DFT results

CdNa₂Cl₄ (Pbam) by DFT-PBEsol => computed minimum direct band gap 3.677 eV
(110)-oriented rock-salt cesium fluoride surface (Fm3̄m), 10.5 Å thick by DFT-PBE => computed minimum direct band gap 4.567 eV
ZrO2 (P42/nmc), (101) surface, 8.8 Å film by HSE06@PBE => computed minimum direct band gap 5.882 eV [measured: ZrO2 (tetragonal, P42/nmc): smallest direct gap 5.87 eV (film, nanostructure, 5 nm layers in Al2O3 nanolaminate, Al2O3 absorption subtracted, optical transmission and reflection)]
Zn₄MgSSe₄ (R3m) by DFT-r2SCAN => computed minimum direct band gap 2.060 eV
1T-tin disulfide, nanosheet, 4L by DFT-HSE06 => computed minimum direct band gap 2.508 eV [measured: bulk SnS2 (P-3m1): smallest direct gap 2.88 eV (optical measurement)]
SnSiO4 (Pmn21), (100) surface, 4.4 Å film by HSE06@PBE => computed minimum direct band gap 1.403 eV
LiGaCl4 (C2/m), sheet, 1 layer by HSE06@PBE => computed minimum direct band gap 4.719 eV
hafnium oxide (HfO₂) (Pca2₁) by AM05 => computed minimum direct band gap 4.507 eV [measured: HfO2 (phase not stated): smallest direct gap 5.9 eV]
LiI (Fm-3m), (110) surface, 6.4 Å film by HSE06@PBE => computed minimum direct band gap 4.115 eV [measured: bulk LiI (rock salt, Fm-3m): band gap 6.1 eV (mostly low-temperature values)]
aluminum monoxycarbide (Al₂CO) (P6̄m2), (112̄0) surface plane, 5.2 Å thick by r2SCAN+rVV10 => computed minimum direct band gap 2.833 eV
ordered In₀.₅Ga₀.₅S (P3m1) by DFT-HSE06 => computed minimum direct band gap 1.866 eV
CaCl2 (Fm-3m), (110) surface, 9.4 Å film by DFT (LDA) => computed minimum direct band gap 4.417 eV [measured: bulk CaCl2 (Pnnm): band gap 10.5 eV (single crystal, XPS and quantum yield)]
(112̄0)-oriented GeMg₂Se₃ surface (P3̄m1), 7.9 Å thick by DFT-PBEsol => computed minimum direct band gap 1.191 eV
ScInN2 (P4/mmm) by LAK => computed minimum direct band gap 1.723 eV
(100)-oriented HgCd₂Mg₂TeSe₄ surface (C2), 4.8 Å thick by HSE06@PBE => computed minimum direct band gap 2.100 eV
pyrite-type PtP2 (Pa-3), (001) surface, 11.4 Å film by DFT-PBEsol => computed minimum direct band gap 0.220 eV
(010)-oriented Y₃LaO₆ surface (Cm), 7.3 Å thick by DFT-PBEsol => computed minimum direct band gap 2.787 eV
lead fluoride (PbF₂) (P2₁2₁2₁) by DFT-PBEsol => computed minimum direct band gap 4.203 eV [measured: PbF2 (Fm-3m): band gap 5.84 eV (298 K, reflectance)]
InGaAl2P4 (R3m), (11-20) surface, 9.8 Å film by DFT-PBEsol => computed minimum direct band gap 1.247 eV
SnGeO4 (P-421m), (100) surface, 4.6 Å film by HSE06@PBE => computed minimum direct band gap 4.371 eV
(112̄0)-oriented ordered W₀.₅Mo₀.₅N surface (P3m1), 5.9 Å thick by DFT-PBE (remark: doubtful: the gap is so narrow that the bands may be crossed or inverted) => computed minimum direct band gap 0.123 eV
(010)-oriented M'-type yttrium tantalate surface, 16.3 Å thick by HSE06@PBE => computed minimum direct band gap 6.185 eV [measured: bulk YTaO4 (C2/c): band gap 5.0 eV (transmittance)]
ZnHfO3 (R3c) by DFT-PBE => computed minimum direct band gap 3.808 eV
(112̄0)-oriented InAlYN₃ surface (P3m1), 6.5 Å thick by r2SCAN0 => computed minimum direct band gap 1.579 eV